DFT results

With PBEsol, we obtain for o-hafnia (space group Pca21, orthorhombic) (ε_[010] = -1%, uniaxial) a V/N of 10.8 Å³ per atom. As measured, unstrained HfO2 (P21/c) has a volume of 11.53 Å³/atom (diffraction).